We ran r2SCAN on PdFe (space group P4/nmm) and found that its volume is 13.7 Å³ per atom. We ran r2SCAN on CsB2PO6 (space group C2/c) and found that its volume is 14.3 Å³ per atom. We ran r2SCAN on Al4Ag6BaGe2O12 (space group C2/m) and found that its volume is 12.8 Å³ per atom. We ran r2SCAN on Al2HgGeSb4 (space group I-4) and found that its volume is 30.5 Å³ per atom. When ZrScN2 (space group P6_3/mmc) is calculated with r2SCAN+rVV10, the volume is 11.6 Å³ per atom. When Pt6TiHf2Mg3 (space group I4/mmm) is calculated with r2SCAN, the volume is 16.5 Å³ per atom. We ran PBEsol on BePt3Th (space group P4mm) and found that its volume is 16.8 Å³ per atom. When spinel Sn3N4 (space group Fd-3m) is calculated with r2SCAN, the volume is 13.2 Å³ per atom. We ran r2SCAN+U on CuTlO (space group P2_1/m) and found that its volume is 19.1 Å³ per atom. When GaSn2Br5 (space group I4/mcm) is calculated with r2SCAN+rVV10, the volume is 29.4 Å³ per atom. We ran r2SCAN+U on NiRu(BO3)2 (space group R-3) and found that its volume is 9.0 Å³ per atom. We ran HSE06 on Ga2MnGeN4 (space group Pmn2_1) and found that its volume is 11.7 Å³ per atom. We ran r2SCAN+U on HfV3O6 (space group P1) and found that its volume is 10.9 Å³ per atom. We ran r2SCAN on V2TiCaO8 (space group P2_1/m) and found that its volume is 12.5 Å³ per atom. When W2TaEr2TlO12 (space group C2/c) is calculated with PBE0, the volume is 20.3 Å³ per atom. We ran HSE06 on CuAg2SbSe4 (space group I-42m) and found that its volume is 26.1 Å³ per atom. When CsCl-type HgMg is calculated with r2SCAN, the volume is 20.4 Å³ per atom. Experiment gives it a volume of 20.35 Å³/atom (diffraction). We ran r2SCAN+D4 on ZnPt2Te2 (space group R-3m) and found that its volume is 21.1 Å³ per atom. We ran r2SCAN on HfRb2O3 (space group Cmc2_1) and found that its volume is 23.1 Å³ per atom. When BaSe2 (space group I4/mcm) is calculated with r2SCAN+rVV10, the volume is 31.1 Å³ per atom. Experimentally, BaSe2 (C2/c) has a volume of 33.10 Å³/atom (diffraction). We ran r2SCAN on Fe3LiTe4 (space group P-43m) and found that its volume is 28.6 Å³ per atom. When GaZn3Mg6 (space group P6_3mc) is calculated with r2SCAN, the volume is 19.1 Å³ per atom. We ran HSE06+D3 on SnSe (space group Pnma) and found that its volume is 25.2 Å³ per atom. Experiment gives SnSe (Fm-3m) a volume of 27.27 Å³/atom (diffraction). We ran r2SCAN+rVV10 on Sn3Ca2O8 (space group R-3m) and found that its volume is 13.8 Å³ per atom. When MoV2 (space group P-3m1) (nonmagnetic calculation) is calculated with r2SCAN, the volume is 14.0 Å³ per atom. We ran r2SCAN on HfTi3NbN5 (space group Cm) and found that its volume is 10.2 Å³ per atom. We ran r2SCAN on MgHfF6 (space group Fm-3m) and found that its volume is 15.7 Å³ per atom. When Os4MgSc5 (space group P4/m) is calculated with PBEsol, the volume is 17.0 Å³ per atom. When trigonal Y2O2S is calculated with r2SCAN, the volume is 16.4 Å³ per atom. We ran r2SCAN on Ir3Ge2 (space group P-3m1) and found that its volume is 15.3 Å³ per atom. When Sc2Ge2O7 (space group Fd-3m) is calculated with r2SCAN+rVV10, the volume is 10.0 Å³ per atom. When Ni3Zn10O16 (space group C2/m) is calculated with r2SCAN+U, the volume is 10.1 Å³ per atom.